{"formula": "RbGeI3", "sg": "Pm-3m", "xc": "PBE+SOC", "Hill-averaged shear modulus GH [GPa]": 9.80, "E_VRH [GPa]": 24.84, "elastic modulus C11 [GPa]": 39.83, "elastic modulus C12 [GPa]": 6.78, "elastic modulus C44 [GPa]": 6.81}
{"formula": "CdSiN2", "sg": "P3m1", "xc": "optB88-vdW", "lowest q = 0 optical phonon frequency ν_opt (minus sign if imaginary) [cm⁻¹]": 121.2}
{"formula": "Ga₃InB₄O₁₂", "sg": "R32", "case": "-2.4% biaxial strain in the (0001) plane", "xc": "PBE", "calculated energy band gap [eV]": 2.53}
{"formula": "marcasite-type RuAs₂", "measured": "volume = 16.61 Å³/atom (diffraction)", "xc": "LAK", "volume [Å^3/atom]": 17.5}